Computed values

formula  space group  functional  volume per atom [Å³/atom]  measured
niobium triselenide (NbSe₃)  P2₁/m, no. 11  r²SCAN+D3  22  volume 21.30 Å³/atom (diffraction)